{"formula": "V3TaO8", "sg": "Amm2, No. 38", "xc": "LDA", "net magnetic moment [μB per atom]": 0.32}
{"formula": "layered perovskite Sr2MoO4", "sg": "I4/mmm", "xc": "PBEsol", "volume [Å³ per atom]": 13.8}
{"formula": "SnRbCsI6", "sg": "F-43m, No. 216", "xc": "PET-OMat-S (machine-learned potential)", "longitudinal speed of sound in a polycrystal [km/s]": 1.870, "transverse speed of sound in a polycrystal [km/s]": 0.964, "elastic Debye temperature [K]": 88.59}
{"formula": "SnPbSSe", "sg": "Amm2, No. 38", "case": "pressure: 4 GPa", "xc": "LDA", "computed smallest direct gap [eV]": 0.470}
{"formula": "Al7PAs6", "sg": "R3, No. 146", "xc": "GFN1-xTB (tight binding)", "elastic constant C44 [GPa]": 25.70, "Poisson's ratio (Hill average)": 0.312, "Vickers hardness (empirical estimate) [GPa]": 4.420, "longitudinal speed of sound in a polycrystal [km/s]": 5.398, "transverse speed of sound in a polycrystal [km/s]": 2.822, "elastic Debye temperature [K]": 337.5}
{"formula": "RuNbO4", "sg": "Cmmm", "case": "+2% biaxial strain in the (001) plane", "xc": "r²SCAN", "net magnetic moment [μB per atom]": 0.21}
{"formula": "ordered Hf0.5Zr0.5N", "sg": "C2, No. 5", "xc": "SevenNet-l3i5 (machine-learned potential)", "bulk modulus [GPa]": 253}
{"formula": "HfTi3Si4", "sg": "Pm", "case": "+1.5% biaxial strain in the (001) plane", "xc": "SCAN", "density of states within about 0.2 eV of the Fermi level [states/eV per atom]": 0.277}
{"formula": "NiCo3Si4", "sg": "R3, No. 146", "xc": "LDA", "lattice constant a [Å]": 6.178, "lattice constant c [Å]": 7.603, "density [g/cm³]": 6.895, "mean distance to the nearest neighbour [Å]": 2.293, "shortest distance from Ni to its first shell of neighbours [Å]": 2.313, "longest distance from Ni to its first shell of neighbours [Å]": 2.692}
{"formula": "ZrPt3Se5Te3", "sg": "P3m1", "case": "+2% biaxial strain in the (0001) plane", "xc": "PBEsol", "density of states within about 0.4 eV of the Fermi level [states/eV per atom]": 0.342}
{"formula": "Co2InLiO4", "sg": "C2/m, No. 12", "xc": "PBEsol", "formation energy [eV per atom]": -1.20}
{"formula": "CuPt-ordered In0.5Ga0.5Sb", "sg": "R3m, No. 160", "xc": "LDA", "shear modulus (Hill average) [GPa]": 25.33, "Young's modulus (Hill average) [GPa]": 64.96, "elastic constant C11 [GPa]": 85.88, "elastic constant C12 [GPa]": 32.93, "elastic constant C13 [GPa]": 28.52, "elastic constant C33 [GPa]": 95.98}
{"formula": "Nb2TaN3", "sg": "Cm, No. 8", "xc": "PBE", "mean distance from the N site to its 6 nearest neighbours [Å]": 2.239}
{"formula": "HfTi2CN2", "sg": "Imm2, No. 44", "xc": "PBEsol", "lattice constant a [Å]": 3.082, "lattice constant b [Å]": 4.334, "lattice constant c [Å]": 9.240, "density [g/cm³]": 8.455, "mean distance to the nearest neighbour [Å]": 2.135}
{"formula": "Cu2PI", "sg": "P-6m2, No. 187", "case": "pressure: 6 GPa", "xc": "PBE+D3(BJ)", "lattice constant a [Å]": 3.973, "lattice constant c [Å]": 17.53, "density [g/cm³]": 5.924, "mean distance to the nearest neighbour [Å]": 2.348, "shortest distance from Cu to its first shell of neighbours [Å]": 2.253, "longest distance from Cu to its first shell of neighbours [Å]": 2.578}
{"formula": "Ta2O5", "sg": "Cmmm", "case": "+2.25% biaxial strain in the (001) plane", "xc": "revPBE", "computed band gap [eV]": 2.18, "expt.": "unstrained Ta2O5 (Amm2): band gap = 4.0 eV (powder, diffuse reflectance)"}